Computed values

Calculations on CuPaO3 in C2/m with r2SCAN meta-GGA yield a rigidity modulus of 18 GPa and a Young's modulus E of 49 GPa.

With r2SCAN meta-GGA, we obtain for Sr3SbO in Pm-3m a rigidity modulus of 27 GPa and a Young's modulus E of 68 GPa.

With r2SCAN meta-GGA, we obtain for GeMnRu2 in No. 225 a rigidity modulus of 127 GPa and a Young's modulus E of 324 GPa.

With r2SCAN meta-GGA, we obtain for ordered ZrGe0.5Si0.5Se in No. 115 a rigidity modulus of 72 GPa and a Young's modulus E of 175 GPa.

With r2SCAN+rVV10, we obtain for K2O3Pb2 in No. 199 a rigidity modulus of 17 GPa and a Young's modulus E of 43 GPa.

Calculations on Cs2S2SeSn in No. 12 with r2SCAN+rVV10 yield a rigidity modulus of 5 GPa and a Young's modulus E of 15 GPa.

With r2SCAN meta-GGA, we obtain for MnCr2N3 in P6322 a rigidity modulus of 151 GPa and a Young's modulus E of 376 GPa.

With GGA-PBEsol, we obtain for CsLaO12Si2Te2 in No. 147 a rigidity modulus of 39 GPa and a Young's modulus E of 101 GPa.

Calculations on SrCaFeAlO5 in P212121 with r2SCAN meta-GGA yield a rigidity modulus of 64 GPa and a Young's modulus E of 163 GPa.

With r2SCAN meta-GGA, we obtain for Ni3Ga2Te2 in R-3m a rigidity modulus of 21 GPa and a Young's modulus E of 54 GPa.

When FePt (P4/mmm) is measured, the shear modulus is 90.5 GPa (293 K, electromagnetic acoustic resonance) and the Young's modulus is 237.2 GPa (293 K, electromagnetic acoustic resonance). With r2SCAN meta-GGA, we obtain for iron platinum in No. 51 a rigidity modulus of 72 GPa and a Young's modulus E of 195 GPa.

Calculations on cubic hafnium(IV) nitride in No. 220 with r2SCAN meta-GGA yield a rigidity modulus of 117 GPa and a Young's modulus E of 297 GPa.

With r2SCAN meta-GGA, we obtain for MnFeCo3Si in P3m1 a rigidity modulus of 123 GPa and a Young's modulus E of 313 GPa.

Calculations on Al2CoCu in No. 67 with r2SCAN meta-GGA yield a rigidity modulus of 99 GPa and a Young's modulus E of 247 GPa.

With r2SCAN meta-GGA, we obtain for BaGeRu2Sc3 in No. 129 a rigidity modulus of 33 GPa and a Young's modulus E of 83 GPa.

With GGA-PBEsol, we obtain for Ir3Si in I4/mcm a rigidity modulus of 128 GPa and a Young's modulus E of 341 GPa.